DFT results

Crystal, Space group, System, observed, Method, Result
Bi2 Ca1 Se4, "Pm, monoclinic", ISPIN = 1, -, r2SCAN, volume per atom 29.5 A^3/atom
Au1 Ta2, "P4_2/mnm, tetragonal", -, -, "r2SCAN, from the Fermi surface", average plasma frequency 2.57 eV
YSc2Rh, Pnma, -, -, r2SCAN, shear modulus of elasticity 18 GPa; tensile modulus 50 GPa
Al1 In1 Te3, "Cc, monoclinic", (010) facet, -, r2SCAN, surface energy 0.33 J m-2
Ir2 Rh7, "P-31m, trigonal", (10-10) facet, -, r2SCAN+rVV10, surface energy 3.20 J m-2
Al2 Ga1 N3, "Cm, monoclinic", -, -, r2SCAN with independent particles and G0W0's gap, Abbe number V_d 44.7; spread of the absorption onset energy E_onset between polarisations 0.07 eV; independent-particle electronic dielectric constant 4.10; maximum theoretical power conversion efficiency (PCE) of a solar absorber layer 500 nm thick 0.0 %; linear absorption coefficient at a wavelength of 589 nm 0.00 per μm
Cu2 Se2 Si1 Te2 Zn1, "C2, monoclinic", -, -, r2SCAN, compression modulus 62 GPa
Cs2NiCl5, P4/mmm, -, -, r2SCANh, net magnetic moment μ 0.00 μ_B/atom
LaRhGa2, Cmmm, -, -, r2SCAN, net magnetic moment μ 0.00 μ_B/atom
As2 Li4 Y1, "R-3m, rhombohedral", (10-11) facet, -, r2SCAN, work function 1.66 eV
tetragonal germanium dioxide, -, -, "band gap = 4.6 eV (rutile, single crystal, spectroscopic ellipsometry), density = 6.239 g/cm³ (α, tetragonal, 293 K)", HSE06, theoretical direct band gap 3.82 eV; crystal density 6.25 g/cc
Fe1 O5 Sb1 Sr1, "C2/c, monoclinic", -, -, "harmonic phonons in HSE06 (as a correction to r2SCAN's, with PBEsol+U's Born charges)", rms vibrational amplitude of strontium along a single axis at 298 K with the HSE06 hybrid functional 0.099 Å; mean vibration frequency ⟨ω⟩ of strontium atoms at the HSE06 level 132 cm⁻¹